DFT results

[HSE06 hybrid DFT] SrAuSbTe3 [P21/m], (010) surface, 6.6 Å film: electron affinity = 3.59 eV
[DFT (PBEsol)] strontium zinc aluminum germanide Sr2Zn4AlGe3 [P-4m2], B_i[0] defect, periodic cell with 30 atoms: density of states within about 0.4 eV of the Fermi level = 0.237 states/eV per atom
[r2SCAN meta-GGA] platinum silicide Pt2Si [I4/mmm]: volume = 15.4 Å³/atom [experimental value: volume = 15.49 Å³/atom (diffraction)]
[HSE06 hybrid DFT] Tl2PtCl4Br2 [I4/mmm], (101) face, 5.7 Å thick layer: calculated band gap = 2.83 eV
[DFT-LDA] pyrochlore In2Ge2O7, Rh_In defect, site fraction 1/8: net spin moment of the cell = 2 μB, largest spin moment on one atom = 1.287 μB
[DFT (PBEsol)] strontium cobalt copper phosphide Sr2CoCuP2 [P-6m2], (11-20) face, 3.9 Å thick layer: work function = 3.30 eV
[DFT (PBEsol)] magnesium rhodium zinc germanide MgRh4Zn2Ge [P4/mmm]: density of states within about 0.4 eV of the Fermi level = 0.341 states/eV per atom
[r2SCAN meta-GGA] VW2CN2 [P-6m2], Mo_W defect, site fraction 1/8: lattice constant a = 2.853 Å, lattice constant c = 8.282 Å, mean distance from the doped site to its 6 nearest neighbours = 2.174 Å, change in volume per atom = -0.115 %
[r2SCAN meta-GGA] barium vanadium nitride BaVN3 [Cmcm], (100) face, 4.2 Å thick layer (remark: doubtful: the average over energy may be far from the value at the Fermi level itself, and can even change the other way): density of states within about 0.2 eV of the Fermi level = 0.246 states/eV per atom
[evGW@r²SCAN] stannite Cu2ZnGeS4, P_Cu defect, site fraction 1/10: calculated widest gap near the Fermi level = 1.427 eV, calculated gap between filled and empty levels = 1.427 eV [experimental value: undoped Cu2ZnGeS4 (stannite, I-42m): band gap = 2.25 eV (300 K, direct)]
[r2SCAN meta-GGA] Hf2NbGa intermetallic, (110) surface slab, ca. 7 Å thick, outermost gallium exchanged for indium: calculated band gap = 0.00 eV
[HSE06 hybrid DFT] Hf2Ta3 intermetallic, (001) surface slab, approximately 9 Å thick, {433} in cubic notation, with zirconium replacing the outermost hafnium: work function = 3.26 eV
[r2SCAN meta-GGA] Ta2NbRu2Cu intermetallic, (110) surface slab, ca. 8 Å thick, outermost ruthenium exchanged for nickel: work function = 4.03 eV
[r²SCAN+rVV10] barium iridium oxide Ba2IrO4 [P4/mmm], Cl_O defect, site fraction 1/16 (remark: not the ground state): net spin moment of the cell = 11 μB, largest spin moment on one atom = 1.341 μB
[r2SCAN meta-GGA] Fe2Co3 intermetallic [I4/mmm]: density of states within about 0.4 eV of the Fermi level = 0.449 states/eV per atom, spin polarisation near the Fermi level = -41.27 %, largest spin moment on one atom = 2.908 μB
[MS1] yttrium rhodium arsenide YRh2As2 [P4/nmm]: density of states within about 0.2 eV of the Fermi level = 0.558 states/eV per atom